First-principles data

| Compound | Symmetry | Case | Functional | Remark | Result | experiment |
|---|---|---|---|---|---|---|
| LiMgF3 | Cmcm | - | PET-MAD-S 1.6 (machine-learned potential) | without LO-TO splitting | highest phonon wavenumber at q = 0 (without LO–TO splitting) 539 cm^-1 | - |
| Ag4In7Sn | No. 215 | - | LDA | - | atomic volume 22.9 Å3/atom | - |
| hexagonal diamond Si | No. 194 | - | revPBE | - | bulk modulus B_0 86 GPa | Si (diamond, Fd-3m): bulk modulus = 99 GPa |
| Cu2NiSn | No. 38 | +0.75% axial strain in the [100] direction | PBEsol | - | DOS within ~0.2 eV of E_F 0.430 states/eV per atom; energy difference ΔE with respect to the unstrained lattice 0.393 meV per atom; applied uniaxial stress (σ > 0 for tension) 1.307 GPa | - |
| Cd4SSe2Te | No. 6 | +2% (001) biaxial strain | HSE06@PBE | - | computed direct band gap 1.015 eV | - |
| GaS | - | free-standing 2D crystal | r2SCAN | - | computed direct band gap 3.159 eV | - |
| NdCoNi2B4 | No. 6 | - | SevenNet-l3i5 (machine-learned potential) | - | bulk modulus B_0 169 GPa | - |
| NaCl-type BaSe | - | +3.6% axial strain in the [111] direction | GW (G0W0@PBE) | - | computed band gap 3.06 eV | unstrained BaSe (Fm-3m): band gap = 3.58 eV |
| ZrTiO4 | No. 51 | -3% (001) biaxial strain | PBEsol | - | maximum first-shell bond length around zirconium 2.217 angstrom; lattice strain Δd/d_0 of the (001) planes 4.302 % | - |
| InSbTe3 | - | free-standing 2D crystal, in-plane ε_xx = ε_yy = +3% | PBE | - | average nearest-neighbor distance 3.005 angstrom; separation of the outermost nuclei along the surface normal 7.023 angstrom; minimum first-shell coordination distance d_min of Te 2.961 angstrom; maximum first-shell bond length around tellurium 3.288 angstrom | - |
| RbLuAsI | R3m | - | PBE+D3(BJ) | - | atomic volume 33.2 Å3/atom | - |
| ZnO | No. 216 | - | PET-OMat-S+D3(BJ) (machine-learned potential) | - | bulk modulus B_0 135 GPa | ZnO (wurtzite, P63mc): bulk modulus = 139 GPa |